compound  symmetry  system  theory  remark  result  experiment
monoclinic gold tin antimonide Au$_3$Sn$_2$Sb$_2$  C2/m  Li at the Au position (Li$_{Au}$) (7-fold site), 1 in every 12 substituted  PBEsol  -  electronic DOS in a window of about ±0.4 eV centered on the Fermi energy 0.415 states/eV per atom  -
monoclinic intermetallic ZrPt$_6$Zn$_5$  C2/m  neutral Zr antisite on the Pt site (Zr$_{Pt}$) (next to 4 Pt, 7 Zn and 1 Zr), supercell size: 36 atoms  BEEF-vdW  -  electronic DOS in a window of about ±0.4 eV centered on the Fermi energy 0.326 states/eV per atom  -
Au3Ag2Zn2  C2/m  Al substituting for Zn, 1 in 8  r2SCAN  -  substitution energy E$_{sub}$ -0.24 eV  -
orthorhombic SbSc$_4$Te$_3$  Cmmm  -  r²SCAN+SOC  -  electronic DOS in a window of about ±0.4 eV centered on the Fermi energy 0.674 states/eV per atom  -
orthorhombic intermetallic Pd$_5$Al$_3$  Pbam  Cd at the Pd position (Cd$_{Pd}$) (next to 6 Al and 7 Pd), 1 in every 20 substituted  HSE06  -  substitution energy E$_{sub}$ 2.02 eV  -
L10 FePt  -  -  LDA  -  electronic DOS in a window of about ±0.4 eV centered on the Fermi energy 0.822 states/eV per atom; spin polarization ratio near the Fermi energy -29.77 %; maximum site-projected spin moment 2.834 μ_B  ordered moment = 2.8 μB (for Fe, by neutron diffraction, on a bulk sample)
trigonal intermetallic Ru$_4$RhNi(11$\bar{2}$0) surface  P3m1  5.3-Å-thick slab  PBEsol  -  electronic DOS in a window of about ±0.2 eV centered on the Fermi energy 1.625 states/eV per atom; spin polarization ratio near the Fermi energy -0.30 %; maximum site-projected spin moment 0.643 μ_B  -
orthorhombic tantalum vanadium silicide TaV$_2$Si$_6$(001) surface  C222  19.2-Å-thick slab  r²SCAN+SOC  -  electronic DOS in a window of about ±0.2 eV centered on the Fermi energy 0.493 states/eV per atom  -
orthorhombic Ag$_2$MgSe$_4$Te(110) surface  Imma  5.6-Å-thick slab  BLYP  -  EA 4.16 eV  -
triclinic intermetallic Au$_6$Cu$_3$Ga$_2$(100) surface  P$\bar{1}$  4.6-Å-thick slab  HSE06  -  computed band gap 0.00 eV  -
InAl2B2As5  Cm  (010) surface, 3.8 Å film  HISS  doubtful: it includes the strain energy of another functional's geometry  surface energy per unit area 0.58 J/m^2  -
YbH2O2Cl  P21/m  (010) surface, 7.0 Å film  rev-vdW-DF2  4f levels left out  computed band gap 4.43 eV  -
rhombohedral strontium platinum nickel oxide Sr$_2$PtNiO$_6$  R$\bar{3}$  Pd at the Ni position (Pd$_{Ni}$), 1 in every 4 substituted  mBEEF  -  substitution energy E$_{sub}$ 0.62 eV  -
RbCl  R3m  -  HSE06  -  computed largest spacing between adjacent energy levels near the Fermi level 6.104 eV; computed occupied-unoccupied gap 6.104 eV  RbCl (rocksalt, Fm-3m): band gap = 8.2 eV (80 K, direct, Γ15(3/2)-Γ1 interband threshold, optical absorption)
trigonal barium strontium tantalum oxide Ba$_3$SrTa$_2$O$_9$  P$\bar{3}$m1  Ni at the Ta position (Ni$_{Ta}$), 1 in every 4 substituted  HSE06  -  computed occupied-unoccupied gap 0.000 eV; total spin moment m$_s$ of the cell 1 μ_B; maximum site-projected spin moment 0.276 μ_B  -
orthorhombic B$_4$InP$_5$  Imm2  Cd at the In position (Cd$_{In}$), 1 in every 5 substituted  r²SCAN+SOC  doubtful: it includes the strain energy of another functional's geometry  substitution energy E$_{sub}$ -0.18 eV  -